Simulation summary

Q: What does revPBE+D3(BJ) give for Na₂Cu₂TeO₆ (space group C2/m)?
A: The maximum spin magnetic moment on a single atom is 0.696 Bohr magnetons.

Task: estimate the DFT (PBE) result for SrTiO₃ (space group R3m).
Answer: minimum optical phonon frequency ω_min at the Γ point (imaginary modes negative) 120.2 cm-1

Task: estimate the DFT (PBEsol) result for 2H delafossite AgCoO₂ ((0001)-plane biaxial strain: +1.5%).
Answer: minimum optical phonon frequency ω_min at the Γ point (imaginary modes negative) 43.64 cm-1

Q: What does DFT-LDA give for FeTi₂S₄ (space group C2/m)?
A: The atomic volume is 14.3 A^3/atom.

Q: What does DFT (PBEsol) give for Pd (space group Fm-3m)?
A: The atomic volume is 14.5 A^3/atom.
Experimentally, it has a volume of 14.71 Å³/atom (diffraction).

Q: What does GFN1-xTB (tight binding) give for Al₂GaP₂As (space group Cm) (remark: without LO-TO splitting)?
A: The maximum zone-center phonon frequency (no LO-TO splitting) is 400 cm-1.

Task: estimate the DFT (PBE) result for rhombohedral Sb (space group R-3m).
Answer: atomic volume 31.7 A^3/atom
Experiment gives it a volume of 30.14 Å³/atom (diffraction).

Q: What does PET-OMat-S (machine-learned potential) give for V₂STe₂ (space group P-6m2) (shear strain of +3.6% between the [1-100] and [11-20] directions)?
A: The energy difference ΔE with respect to the unstrained lattice is 0.974 meV atom⁻¹ and the tangential stress is 0.425 GPa.

Task: estimate the DFT (PBE) result for TaTiO4 (space group Cmmm) (-0.75% biaxial strain in the (100) plane).
Answer: atomic volume 11.3 A^3/atom

Q: What does DFT (PBE) give for BC₂P (space group P222₁)?
A: The minimum optical phonon frequency ω_min at the Γ point (imaginary modes negative) is 377.5 cm-1.

Task: estimate the HSEsol result for a two-dimensional (2D) nanosheet of NiIBr (+2% in-plane biaxial strain).
Answer: magnetic moment per atom 0.67 μ_B/atom

Task: estimate the DFT (PBE) result for ordered Ga₀.₂₅In₀.₇₅N (space group Pmm2).
Answer: density 6.765 g/cm^3, avg. NN distance rNN 2.086 Å, a-axis length 3.669 Å, length of lattice vector b 4.920 Å, unit-cell parameter c 6.394 Å and mean radius of the first coordination shell around the indium site 2.210 Å